DFT results

MgHg$_{2}$SSe$_{2}$ [P3m1] was studied in r2SCAN, where its volume equals 21.9 Å^3/atom.
Within PET-OMat-S (machine-learned potential), Ta4VW [Pmmm] is found to have a volume of 17.1 Å^3/atom.
Within r2SCAN, Ba$_{2}$TlPCl$_{2}$ [P$\bar{6}$m2] (+3% biaxial strain in the (0001) plane) is found to have a volume of 36.3 Å^3/atom.
Ba$_{2}$PdS [P4/mmm] was studied in r2SCAN, where its volume equals 33.3 Å^3/atom.
Within r2SCAN+D3(BJ), C$_{11}$H$_{13}$ClN$_{2}$O [P$\bar{1}$] (+1.5% uniaxial strain along [100]) is found to have a volume of 9.5 Å^3/atom. In the lab, unstrained C11H13ClN2O (P-1) shows a volume of 9.93 Å³/atom (296 K, diffraction).
MnSi$_{2}$ [P4/mmm] was studied in PET-OMat-S (machine-learned potential), where its volume equals 13.3 Å^3/atom.
ordered Mg$_{0.4}$Hg$_{0.4}$Zn$_{0.2}$Te [R3m] (R3m order with 12% unlike pairs) was studied in PET-OMAD-S (machine-learned potential), where its volume equals 32.8 Å^3/atom.
LaAu$_{2}$AgGa$_{2}$ [P$\bar{3}$m1] was studied in TM, where its volume equals 20.0 Å^3/atom.
Within PBEsol, Ca2HfBiO6 [R3, no. 146] (+1% axial strain in the [1-100] direction) is found to have a volume of 13.9 Å^3/atom.
Within PET-OMAD-S (machine-learned potential), ordered Sr$_{0.5}$Ca$_{0.5}$AuGa [P$\bar{3}$m1] is found to have a volume of 22.5 Å^3/atom.
Within r2SCAN+rVV10, C$_{18}$H$_{12}$N$_{4}$ [P$\bar{1}$] is found to have a volume of 10.4 Å^3/atom. When C18H12N4 (P-1) is measured, the volume is 11.19 Å³/atom (295 K, diffraction).
CaMgGe [P$\bar{6}$2m] was studied in r2SCAN, where its volume equals 23.0 Å^3/atom.